Computed values

TaCo$_{2}$Al (Fm$\bar{3}$m, #225); EAM (force field); mean atomic volume 13.7 Å³/atom
IrCo$_{5}$Ni (Cmmm, #65); GGA-PBEsol; mean atomic volume 11.0 Å³/atom
Mg$_{2}$V$_{2}$O$_{7}$ (P$\bar{1}$, #2); SevenNet-0+D3(BJ) (machine-learned potential); mean atomic volume 12.2 Å³/atom; vs experiment: volume = 12.13 Å³/atom (diffraction)
NiPdSi (P4/nmm, #129); r2SCAN meta-GGA; mean atomic volume 12.6 Å³/atom
AuNi$_{4}$In (P$\bar{6}$m2, #187); SevenNet-l3i5 (machine-learned potential); mean atomic volume 13.6 Å³/atom
L12 FePd$_{3}$ (Pm$\bar{3}$m, #221), -0.8% uniaxial strain along [110]; MEAM (force field); mean atomic volume 14.2 Å³/atom
Nb$_{4}$Ga$_{3}$ (P6/mmm, #191); PET-OMAD-S (machine-learned potential); mean atomic volume 16.1 Å³/atom
C$_{22}$H$_{14}$ (P$\bar{1}$, #2); r²SCAN+D4; mean atomic volume 9.1 Å³/atom; vs experiment: volume = 9.68 Å³/atom (293 K, diffraction)
Fe$_{3}$Ni$_{7}$ (C2/m, #12), +4.5% biaxial strain in the (001) plane; r2SCAN meta-GGA; mean atomic volume 11.6 Å³/atom
NbIr$_{3}$Ga$_{2}$ (P4/mmm, #123), at 5 GPa; SevenNet-l3i5 (machine-learned potential); mean atomic volume 14.8 Å³/atom
Ti5NbIr6 (Immm); BLYP; mean atomic volume 15.8 Å³/atom
BaVO$_{3}$ (P2$_{1}$/m, #11); GGA-PBEsol; mean atomic volume 16.7 Å³/atom